First-principles data

compound  symmetry  system  lab value  method  remark  result
zirconium hafnium molybdenum nitride Zr4HfMoN6  C2/m  -  -  DFT (PBEsol)  without LO-TO splitting  highest zone-center phonon frequency 747 cm⁻¹
Ti5WNi4  P4/mmm  -  -  MACE-MPA-0 (machine-learned potential)  without LO-TO splitting  highest zone-center phonon frequency 273 cm⁻¹
iridium nickel silicide Ir3NiSi2  Ibam  -  -  HSE06 hybrid DFT  doubtful: it includes the strain energy of another functional's geometry  energy relative to the P-4m2 order 7.586 meV/atom
BaYLiSSe2  Cmcm  -  -  AM05  -  hole mass (harmonic mean over directions) 0.525 m_e
Mn-Fe compound Mn7Fe  Fm-3m  -  -  DFT (PBEsol)  -  formation energy 0.00 eV per atom
ScSb3Se4Te2  -  atomically thin sheet, +3% uniaxial strain in its plane, at right angles to a shortest lattice vector  -  HSE06 hybrid DFT  doubtful  electron affinity 4.68 eV
Ru-Pt compound Ru9Pt  P-6m2  -  -  GFN1-xTB (tight binding)  -  elastic constant C44 34.44 GPa; Poisson's ratio (Hill average) 0.324; longitudinal speed of sound in a polycrystal 4.785 km/s; transverse speed of sound in a polycrystal 2.441 km/s; elastic Debye temperature 333.4 K
hafnium indium carbide Hf2In2C  R-3m  -  -  DFT (PBEsol)  -  bulk modulus 113 GPa
barium metastannate (BaSnO3)  R-3  -  BaSnO3 (Pm-3m): volume = 13.87 Å³/atom (diffraction)  DFT (PBEsol)  -  volume 16.1 Å³ per atom
Rh-Pt compound Rh5Pt  Cmmm  -  -  HSE06 hybrid DFT  -  volume 13.8 Å³ per atom
Au-Pd compound Au3Pd  I4/mmm  -  -  HSE06 hybrid DFT  -  elastic Debye temperature 176.9 K
Hf-Pd-Ga-Bi compound Hf2Pd2GaBi  P-4m2  -  -  CAM-B3LYP  -  calculated smallest direct gap 2.498 eV
copper gallium telluride CuGa2Te4  I-42m  started as I-42m  -  PET-OMAD-S (machine-learned potential)  -  elastic constant C44 23.40 GPa; energy relative to the Fmm2 structure 0.00 meV/atom; Poisson's ratio (Hill average) 0.312; longitudinal speed of sound in a polycrystal 3.040 km/s; transverse speed of sound in a polycrystal 1.588 km/s; elastic Debye temperature 174.0 K
CrI2  Cmc21  -  -  B1WC  -  calculated band gap 1.79 eV
Mn-Pt-Pd compound MnPt4Pd3  I4/mmm  -  -  MACE-MPA-0 (machine-learned potential)  -  formation energy -0.20 eV per atom
tantalum platinum selenide TaPt3Se8  C2/m  +0.8% uniaxial strain along [001]  -  r2SCAN meta-GGA  -  density of states within about 0.4 eV of the Fermi level 0.267 states/eV per atom
tantalum molybdenum nitride TaMoN  P4/nmm  at 1.5 GPa  -  SCAN  -  calculated band gap 0.00 eV
ordered In0.875Al0.125Sb  Pmm2  -  -  r2SCAN meta-GGA  -  density 6.806 g/cm³
Sc5P4S  I4/mmm  at 3 GPa  -  HISS  -  volume 17.9 Å³ per atom
LiS8  Cm  at 3 GPa  -  DFT (PBEsol)  -  density of states within about 0.2 eV of the Fermi level 0.191 states/eV per atom
PdV2S2Se4  C2/m  -  -  rVV10  -  volume 20.0 Å³ per atom
magnesium cobalt silicide Mg2Co2Si  P4/mbm  -  -  DFT-LDA  -  density of states within about 0.2 eV of the Fermi level 0.697 states/eV per atom
AsAlNSb  P3m1  on the lattice of InAlNSb  -  DFT-LDA  -  density of states within about 0.2 eV of the Fermi level 0.335 states/eV per atom
Sc2Ti2WAl3  I-4m2  -  -  PET-OMat-S (machine-learned potential)  -  volume 17.6 Å³ per atom
platinum palladium silicide PtPdSi  Pnma  -  -  r2SCAN meta-GGA  -  calculated band gap 0.00 eV
ordered HgSe0.25S0.25Te0.5  I-4  -  -  HSE06 hybrid DFT  -  calculated band gap 0.00 eV
Y2Fe2CGe2  C2/m  -  -  r2SCAN meta-GGA  -  density of states within about 0.2 eV of the Fermi level 0.494 states/eV per atom
Al-Mo compound Al2Mo5  R-3m  -  -  MS2  -  volume 15.4 Å³ per atom
Ag-In-Sn compound Ag5In2Sn  I4/mmm  -  -  r2SCAN meta-GGA  -  calculated band gap 0.00 eV
p-chloranil (C6Cl4O2)  -  at 3 GPa  C6Cl4O2 (P21/c) at ambient pressure: volume = 16.71 Å³/atom (123 K, diffraction)  vdW-DF-C09  -  volume 13.6 Å³ per atom
SrGe2I6  C2/m  -2% biaxial strain in the (001) plane  -  GW (G₀W₀@r²SCAN)  -  calculated smallest direct gap 3.554 eV
Na-Mn-Bi compound NaMnBi  P4/nmm  -  a = 4.527, c = 7.672 Å (powder, 16 K, neutron diffraction)  DFT (PBEsol)  -  density 5.973 g/cm³; mean distance to the nearest neighbour 2.913 Å; lattice constant a 4.670 Å; lattice constant c 7.313 Å; mean distance from the Na site to its 10 nearest neighbours 3.318 Å